{"formula": "Te2O2SeS", "sg": "Pm", "case": "under biaxial strain of +2% in the (001) plane", "xc": "r2SCAN+D3(BJ)", "harmonic mean of the directional hole effective masses [m_e]": 0.700, "median of the optical transition energies [eV]": 4.083, "strain energy E_s [meV atom⁻¹]": 4.007, "average in-plane stress (tensile positive) [GPa]": 1.644}
{"formula": "BiPb4SbBr2", "sg": "P-1", "xc": "SevenNet-l3i5 (machine-learned potential)", "average volume per atom [Å³ per atom]": 35}
{"formula": "Fr4ZnP2", "sg": "R-3m", "xc": "r²SCAN", "crystallographic density D_x [g cm⁻³]": 5.330, "average nearest-neighbor distance [Å]": 3.054, "lattice constant a [Å]": 6.294, "c [Å]": 27.77, "average of the 2 shortest interatomic distances from the Zn site [Å]": 2.202}
{"formula": "C18H18Cl2N2O2", "sg": "P-1", "lab value": "a = 4.488, b = 8.785, c = 11.987 Å (295 K, on the paper's own axes)", "xc": "r2SCAN+D3(BJ)", "lattice constant a [Å]": 4.159, "cell length b [Å]": 8.785, "c [Å]": 11.91, "crystallographic density D_x [g cm⁻³]": 1.493, "average nearest-neighbor distance [Å]": 1.139, "d_min(Cl–first shell) [Å]": 1.744}
{"formula": "RuAsSe", "sg": "P21/c", "case": "same cell size and shape as FeAsSe", "xc": "HSE", "average electron effective mass [m_e]": 1.98}
{"formula": "Nb3TaB4", "sg": "Pm-3m", "case": "under uniaxial strain of -1.6% in the [110] direction", "xc": "PET-MAD-S 1.6 (machine-learned potential)", "strain energy E_s [meV atom⁻¹]": 3.049, "axial stress under uniaxial loading (tensile positive) [GPa]": -5.083}
{"formula": "Al2S3 (aluminum sulfide)", "sg": "Cm", "case": "same cell size and shape as Ga2S3", "lab value": "unstrained Al2S3 (P61): band gap = 4.1 eV", "xc": "r²SCAN", "calculated band gap [eV]": 2.2}
{"formula": "Ga2Co3B2", "sg": "Cmmm", "xc": "HSE", "DOS within ~0.2 eV of E_F [states/eV per atom]": 0.350}
{"formula": "C12H12Cl4N2Pt", "sg": "P-1", "xc": "PET-OMat-S+D3(BJ) (machine-learned potential)", "ΔH_f [eV atom⁻¹]": -0.2}
{"formula": "CoMnSe2", "sg": "P-4m2", "xc": "rVV10", "remark": "doubtful", "average volume per atom [Å³ per atom]": 20}
{"formula": "Sn2Cd2STe3", "sg": "P4/mmm", "xc": "PET-OMAD-S (machine-learned potential)", "stiffness matrix element C44 [GPa]": 13.65, "isotropic Poisson ratio (VRH)": 0.307, "polycrystalline longitudinal sound velocity [km s⁻¹]": 3.422, "shear sound speed (polycrystalline) [km s⁻¹]": 1.804, "Debye characteristic temperature from elastic data [K]": 200.1}
{"formula": "BaAg2SiSe2Te2", "sg": "Fmm2", "case": "+1% uniaxial strain along [001]", "xc": "HSE", "calculated lowest direct band-gap energy E_dir [eV]": 1.499, "strain energy E_s [meV atom⁻¹]": 0.184, "axial stress under uniaxial loading (tensile positive) [GPa]": 0.224}
{"formula": "Pt4TaSr2Si3", "sg": "P-4m2", "xc": "HSE", "average volume per atom [Å³ per atom]": 19}
{"formula": "PbS2 (lead(IV) sulfide)", "sg": "P4/nmm", "case": "same cell size and shape as NpS2", "xc": "WC", "calculated band gap [eV]": 0.0}
{"formula": "Al2Pd", "sg": "Fm-3m", "case": "pressure: 8 GPa", "xc": "MS-B86bl", "average volume per atom [Å³ per atom]": 16}
{"formula": "C8H18As2O4", "sg": "C2/m", "case": "at 4 GPa", "xc": "r2SCAN+D3(BJ)", "remark": "doubtful", "harmonic mean of the directional hole effective masses [m_e]": 3.331}